| Formula | Functional | Volume per atom [Å³ per atom] | observed |
|---|---|---|---|
| monazite NdPO4 | DFT-r2SCAN | 12.3 | volume = 12.14 Å³/atom (diffraction) |
| fcc Au | RPBE | 18.5 | volume = 16.96 Å³/atom (diffraction) |